Computed values

formula; symmetry; system; functional; remark; top zone-centre optical mode [1/cm]; lab value
ottemannite tin sesquisulfide; -; ε_biax = +2% in the (010) plane; rVV10; without LO-TO splitting; 290; -
brookite (titania); -; -; r²SCAN; without LO-TO splitting; 860; TiO2 (rutile, P42/mnm): highest zone-centre phonon 826 cm⁻¹ (B2g, highest Raman-active mode)
monoclinic Mg1 O4 Sn1 Zn2; Pm, No. 6; -; MACE-MPA-0 (machine-learned potential); without LO-TO splitting; 504; -
B1 scandium mononitride; -; +0.5% strain applied along the [001] axis; optB88-vdW; without LO-TO splitting; 285; ScN (Fm-3m): highest zone-centre phonon 340.7 cm⁻¹ (film, spectroscopic ellipsometry)
tetragonal C2 Si1 Sn1; P-4m2, No. 115; -; MACE-MPA-0 (machine-learned potential); without LO-TO splitting; 637; -
tetragonal Mo1 O12 W3; P4, No. 75; ε_biax = -2% in the (100) plane; PET-OMat-S (machine-learned potential); without LO-TO splitting; 1025; -
NaSbSeTe; R3m; -; PBEsol; without LO-TO splitting; 178; -
hexagonal As4 Mo3 Ta1; P-6m2, No. 187; -; PET-MAD-S 1.6 (machine-learned potential); without LO-TO splitting; 270; -
4H-silicon carbide; -; (0001)-plane biaxial strain: +4.5%, cell clamped out of plane; PBE; without LO-TO splitting; 848; unstrained SiC (3-layer polytype, F-43m): highest zone-centre phonon 795 cm⁻¹ (Raman)
trigonal Al2 Ga1; P-3m1, No. 164; ε_biax = -1.2% in the (0001) plane; PBEsol; "doubtful: the k-mesh, or the interpolation on it, may be too coarse; without LO-TO splitting"; 274; -
orthorhombic Ba1 O6 Ru2 Sr1; Amm2, No. 38; -; MACE-MPA-0 (machine-learned potential); without LO-TO splitting; 526; -
orthorhombic As1 Cl1 Ga2; Pmn2₁, No. 31; -; PET-MAD-S 1.6 (machine-learned potential); without LO-TO splitting; 297; -